DFT results

Formula	Symmetry	System	Functional	Remark	Result	measured
Ca2CdO2I2	C2/m	-	PBEsol	-	enthalpy of formation -2.0 eV/atom	-
Ag2Cr2SnS6	C2/c	-	MACE-MPA-0 (machine-learned potential)	-	energy relative to the C2/m ordering with 67% unlike pairs -1.279 meV/atom	-
MoSe2 (molybdenum diselenide)	C2/m	under 2 GPa	r2SCAN+rVV10	-	longest Se bond length in the first coordination shell 2.627 Å; dilatation ΔV/V -4.953 %	-
In4NSb3	R3m	-	HSE06	-	atomic volume 30 Å^3/atom	-
Rb2K2ZnBi2	R-3m	-	N12	without LO-TO splitting	top zone-centre optical mode 236 cm⁻¹	-
Ti4InGeN2	P-6m2	-	PET-MAD-S 1.6 (machine-learned potential)	-	single-crystal elastic constant C44 114.7 GPa; ν_VRH 0.232; longitudinal sound speed in the polycrystalline material 6.583 km/s; transverse wave speed cT in a polycrystalline solid 3.888 km/s; ΘD (elastic) 537.5 K	-
Li3PO4 (lithium phosphate)	I-42m	-	SevenNet-0 (machine-learned potential)	without LO-TO splitting	top zone-centre optical mode 954 cm⁻¹	Li3PO4 (Pnma): highest zone-centre phonon 1153 cm⁻¹ (powder, infrared absorption)
Ba4SnBr10	I4/m	-	AM05	-	electron effective mass m* 1.42 m₀	-
Zr3Ti3Ta2N2	Fmmm	-	rev-vdW-DF2	-	enthalpy of formation -0.8 eV/atom	-
CsCl-type cadmium oxide	-	-	r2SCAN	-	atomic volume 12 Å^3/atom	CdO (Fm-3m): volume 12.95 Å³/atom (diffraction)
Sc4AlN5	I4/m	-	LDA	-	calculated Eg 0.2 eV	-
Ti2WAl2	C2/m	-	HSE06	-	density of electronic states g(E) within roughly 0.2 eV on either side of the Fermi level 0.391 states/eV per atom; Hill shear modulus 74.51 GPa; VRH-averaged elastic modulus E 191.0 GPa; ν_VRH 0.282; longitudinal sound speed in the polycrystalline material 5.942 km/s; transverse wave speed cT in a polycrystalline solid 3.274 km/s	-
Mg2Sc2Li	I4/mmm	(100)-plane biaxial strain: +2%	r2SCAN	-	E_strained − E_unstrained 3.340 meV/atom; ⟨σ∥⟩ (tension positive) 1.353 GPa	-
C3H5N3O4	Cc	at 6 GPa	rVV10	-	lowest optical-branch frequency at the BZ center (negative for an imaginary mode) 76.14 cm⁻¹	-
MoN (molybdenum mononitride)	P63/mmc	-	r2SCAN	-	density of electronic states g(E) within roughly 0.2 eV on either side of the Fermi level 0.361 states/eV per atom	-
CsPbInCl6	P312	(0001) biaxial strain, ε∥ = +1.5%, ε⊥ = 0	r2SCAN	-	calculated lowest direct bandgap 4.156 eV	-
LuAgMo2O8	P-3m1	under 10 GPa	PBEsol	-	hole conductivity effective mass (directional harmonic mean) 3.555 m₀	-
BaSrZr3O8	Cm	-	HSE06	-	calculated lowest direct bandgap 5.810 eV	-
LaPdMnGe2	I-4m2	spins up-up-down	MS-PBEl	-	magnetization M 0.3 μB/atom	-
TaNi2	Fd-3m	-	r2SCAN	-	ν_VRH 0.310; longitudinal sound speed in the polycrystalline material 5.453 km/s; transverse wave speed cT in a polycrystalline solid 2.863 km/s; ΘD (elastic) 409.6 K	-
BaMgNi5P2	P4/mmm	ε = +1% along [110], all other strain components zero	r2SCAN	-	mean NN distance 2.382 Å; minimum first-shell distance around Ba 3.432 Å; longest Ba bond length in the first coordination shell 3.468 Å	-
Mo2CrTiN4	P-3m1	-	HSE06	-	single-crystal elastic constant C33 792.8 GPa; single-crystal elastic constant C44 226.0 GPa; ν_VRH 0.221; longitudinal sound speed in the polycrystalline material 9.097 km/s; transverse wave speed cT in a polycrystalline solid 5.446 km/s; ΘD (elastic) 852.5 K	-
Bi3Sb2Se	Immm	-	LDA	-	density of electronic states g(E) within roughly 0.2 eV on either side of the Fermi level 0.594 states/eV per atom	-
PtRhNiAl3	I4/mmm	-	HISS	-	calculated Eg 0.0 eV	-
Na4HgP2	R-3m	-	B3LYP	-	calculated lowest direct bandgap 2.242 eV	-
RbAu2PSe4	I222	-	HSE06	doubtful	electron effective mass m* 0.67 m₀	-
ScMnCl5	C2/c	two-up, two-down spin sequence	HSEsol	-	magnetization M 0.0 μB/atom	-
HfZr2Ru4Ge2Si2	Immm	at the lattice parameters of HfZr2Ni4Ge2Si2	PBEsol	-	bulk modulus K 293 GPa	-
ZrGaAl2	P4/mmm	-	r2SCAN	-	density of electronic states g(E) within roughly 0.2 eV on either side of the Fermi level 0.437 states/eV per atom; mean magnitude of the group velocity on the Fermi surface 7.184 10⁵ m/s; Hill shear modulus 59.95 GPa; VRH-averaged elastic modulus E 151.6 GPa; single-crystal elastic constant C11 183.6 GPa; single-crystal elastic constant C12 83.87 GPa	-
Nb6NiPt	Pm-3	-	HISS+SOC	-	density of electronic states g(E) within roughly 0.2 eV on either side of the Fermi level 0.699 states/eV per atom	-
Mg2ZnAs2	Ibam	-3% uniaxial strain parallel to [001]	PET-OMAD-S (machine-learned potential)	-	E_strained − E_unstrained 3.785 meV/atom; tension-positive uniaxial stress -2.113 GPa	-
Fe3Al2Ga	P-3m1	-	PBEsol	-	atomic volume 12 Å^3/atom	-